At the a learned potential, harmonic, on a structure that the potential relaxed and DFT didn't level, Na3PO4 (space group P21212, #18) shows a MLIP-predicted lowest ω_opt(Γ) (< 0 if imaginary) of 50 cm-1, a highest Γ-point phonon frequency without LO-TO splitting (machine-learning potential) of 1103 cm-1, a lowest cell-doubling zone-boundary phonon frequency (MLIP, imaginary modes shown as negative) of -70 cm-1, a largest imaginary phonon frequency from a machine-learning potential (given as negative, 0 if none) of -70 cm-1 and a phonon ω_max (MLIP) of 1127 cm-1.

According to r²SCAN, orthorhombic NaTaO3 (space group Pnma, #62) has an average volume per atom of 11.7 Å³ per atom. In experiments on NaTaO3 (Pnma), the volume is 11.74 Å³/atom (diffraction).

At the r²SCAN+rVV10 level, Tl2BrCl (space group Fm-3m) shows an average volume per atom of 29.1 Å³ per atom.

At the r²SCAN level, Na4Mg4Bi3Sb (space group Pmc21, #26) shows a calculated minimum direct band gap of 0.72 eV.

According to r²SCAN, VFe2 (space group I4/mmm, #139) has a net magnetic moment μ of 1.13 Bohr magnetons per atom.

At the r²SCAN+D3 level, BiIBr2 (space group Pnma, #62) shows an electron effective mass m* of 0.67 mₑ.

At the r²SCAN level, LiCdGa (space group Cmcm) shows an average volume per atom of 17.6 Å³ per atom.

At the r²SCAN+rVV10 level, CsCuZrCl6 (space group R3m) shows a calculated electronic band gap of 1.96 eV.

According to HSE, AgAsS (space group Pnma, #62) has a calculated minimum direct band gap of 0.75 eV.

At the HSE06, on the structure from r²SCAN+rVV10 level, KBO2 (space group R-3c, #167) shows a high-frequency dielectric constant (HSE06) of 2.30.

At the HSE level, K3NbSe4 (space group I-43m, #217) shows a calculated minimum direct band gap of 2.54 eV, a mass per unit volume of 3.30 g/cm³ and an energy relative to the most stable decomposition products of 32 meV per atom.

At the GGA-PBEsol level, Ti2SnB2 (space group P-6m2, #187) shows a mass per unit volume of 6.24 g/cm³ and a density of states at the Fermi level of 0.30 per eV per atom.

According to GGA-PBEsol, zinc blende BeO (temperature: 300) has a c-axis lattice thermal conductivity at room temperature (BTE, PBEsol) of 426.17 W/mK. When BeO (P63mc) is measured, the thermal conductivity is 272 W/(m K) (300 K, 99.5% BeO).

At the r²SCAN level, Pa2O3N (space group P-4m2, #115) shows a formation energy from the elements of -3.45 eV/atom.

At the r²SCAN+rVV10 level, Cs2Pd3Si3 (space group C2, #5) shows a formation energy from the elements of -0.41 eV/atom.

At the PBEsol, Reuss's bound at 300 K level, Lu2NiBeB8 (space group Amm2, #38) shows a BR (300 K, PBEsol) of 192.6 GPa.

According to r²SCAN, ZnIn2SeS3 (space group P21/m, #11) has a calculated Kane energy EP of the lowest direct interband transition of 1.51 eV and a calculated offset of the absorption edge above Eg of 0.24 eV.

According to rev-vdW-DF2, TlCdBrF2 (space group P4mm, #99) has a net magnetic moment μ of 0.00 Bohr magnetons per atom.

At the PET-OMAD, anharmonic (SCPH), static frequency at 300 K (on a structure that the potential relaxed and DFT didn't) level, Cs2KNa3As2 (space group R-3m) (temperature: 300) shows a static frequency of the lowest Γ-point optical phonon at room temperature from SCPH with a machine-learned potential of 27 cm-1.

At the phonons alone in r²SCAN, at 300 K level, Li2PdGe (space group F-43m, #216) shows a r2SCAN electron mean free path at room temperature of 8.3 nm.

At the r²SCAN level, NiAuSn2 (space group P-3m1) shows an electron-phonon resistivity at 300 K of 11.1 μΩ cm.

According to rev-vdW-DF2, NbMoSe4 (space group Pm, #6) has a net magnetic moment μ of 0.00 Bohr magnetons per atom.

According to r²SCAN+rVV10, RbCl3 (space group P4/mmm, #123) has a formation energy from the elements of -1.22 eV/atom.

According to r²SCAN+rVV10, SnPO3F (space group Pnma, #62) has a mass per unit volume of 3.82 g/cm³, an energy relative to the most stable decomposition products of 30 meV per atom and an E_coh of 4.99 eV/atom.